First-principles data

monoclinic Hf₈Te₇Se₃₃ (C2/m), without spin polarization by vdW-DF-cx => volume 25.8 Å³/atom
cubic Zr₂Ir₆B (zirconium iridium boride) (Fm3̄m) by r2SCAN => volume 14.6 Å³/atom
monoclinic CaAg₈Cd₃Si₄Te₈Se₈ (C2) by r²SCAN+rVV10 => volume 28.2 Å³/atom
rhombohedral Bi₄Ru₆O₁₉ (bismuth ruthenium oxide) (R3), without spin polarization by r2SCAN => volume 12.5 Å³/atom
tetragonal Y₂NiAl₄Ge₂ (yttrium nickel aluminum germanide) (I4/mmm) by r2SCAN => volume 18.3 Å³/atom
Y5BSe4 (I4/m) by r²SCAN+rVV10 => volume 23.0 Å³/atom
orthorhombic Ta₂S (tantalum sulfide) (Cmcm), without spin polarization by optB86b-vdW => volume 18.2 Å³/atom; vs experiment: Ta2S (Pbcm): volume = 17.35 Å³/atom (diffraction)
monoclinic RbGdW₂O₈ (rubidium gadolinium tungsten oxide) (C2/c) by r²SCAN+U+rVV10 => volume 13.4 Å³/atom; vs experiment: volume = 13.53 Å³/atom (293 K, diffraction)